2H-SiC, uniaxial strain ∥ [0001]: +1% by PBE (remark: without LO-TO splitting) -> highest optical phonon frequency at Γ 800 cm-1 [experiment: unstrained SiC (3C (zinc blende), F-43m): highest zone-centre phonon 797.5 cm⁻¹ (292 K, FTIR reflectance)]